Calculated properties

GeSi$_{5}$ (C2/m, monoclinic), -1.5% uniaxial strain along [001]
functional: Tersoff (force field)
V/N: 20.3 Å3/atom

B2 YRh (Pm-3m)
functional: DFT-PBEsol
V/N: 19.3 Å3/atom
observed: volume = 19.77 Å³/atom (diffraction)

cubic rubidium hexabromostannate
functional: SevenNet-l3i5+D3(BJ) (machine-learned potential)
V/N: 33.8 Å3/atom

CoZn$_{5}$O$_{6}$ (P3m1, trigonal)
functional: DFT-PBE
V/N: 12.3 Å3/atom

ordered Sn$_{0.2}$Si$_{0.8}$C (P3m1, trigonal)
functional: r2SCAN+D3(BJ)
V/N: 11.3 Å3/atom

YSc$_{4}$Al$_{2}$N$_{7}$ (I4mm, tetragonal)
functional: DFT-r2SCAN
V/N: 11.3 Å3/atom

Y$_{2}$Cr$_{5}$Mn (R3m, rhombohedral)
functional: DFT-PBE
V/N: 15.5 Å3/atom

Zr$_{3}$NbO$_{8}$ (Pmmm, orthorhombic)
functional: DFT-PBEsol
V/N: 10.7 Å3/atom

w-BN (P63mc), +2% biaxial strain in the (11-20) plane
functional: non-SCC DFTB (tight binding)
V/N: 6.6 Å3/atom
observed: unstrained BN (F-43m): volume = 5.91 Å³/atom (diffraction)

Ba$_{4}$HfZrNb$_{2}$O$_{12}$ (P4/mmm, tetragonal)
functional: DFT-PBE
V/N: 14.5 Å3/atom

Ni$_{2}$AuAg (Pmm2, orthorhombic)
functional: DFT-PBEsol
V/N: 13.8 Å3/atom

PdHg$_{2}$Zn (Pmm2, orthorhombic)
functional: DFT-PBEsol
V/N: 17.4 Å3/atom

ordered Ta$_{0.75}$Nb$_{0.25}$Ru (I4/mmm, tetragonal), +1.2% uniaxial strain along [001]
functional: MACE-MPA-0 (machine-learned potential)
V/N: 16.3 Å3/atom

RuCo2Si6 (P-3m1)
functional: DFT-PBEsol
V/N: 13.2 Å3/atom

CaZrPd$_{4}$Bi$_{2}$ (R-3m, rhombohedral)
functional: DFT-PBEsol
V/N: 19.7 Å3/atom

GeC (germanium carbide) (R-3m, rhombohedral)
functional: SevenNet-0 (machine-learned potential)
V/N: 12.6 Å3/atom